When Li (Im-3m) is measured, the Poisson's ratio is 0.3734 (298 K, quasi-isotropic). body-centered cubic Li (relaxed from bcc) was studied in DFT (PBEsol), where its Poisson's ratio (Hill average) equals 0.360.
Be5Co (F-43m, cubic) was studied in DFT-LDA, where its Poisson's ratio (Hill average) equals 0.156, its longitudinal speed of sound in a polycrystal equals 9.797 km/s, its transverse speed of sound in a polycrystal equals 6.256 km/s and its elastic Debye temperature equals 1038 K.
Experiment gives RuAl (Pm-3m) a Poisson's ratio of 0.28 (polycrystal, experimental column of Table 8). B2 RuAl (Pm-3m) was studied in DFT (PBEsol), where its Poisson's ratio (Hill average) equals 0.276, its longitudinal speed of sound in a polycrystal equals 6.829 km/s, its transverse speed of sound in a polycrystal equals 3.797 km/s and its elastic Debye temperature equals 533.0 K.
LiZnP (F-43m) (at 12 GPa) was studied in DFT (PBEsol), where its Poisson's ratio (Hill average) equals 0.257, its longitudinal speed of sound in a polycrystal equals 7.001 km/s, its transverse speed of sound in a polycrystal equals 4.002 km/s and its elastic Debye temperature equals 557.7 K.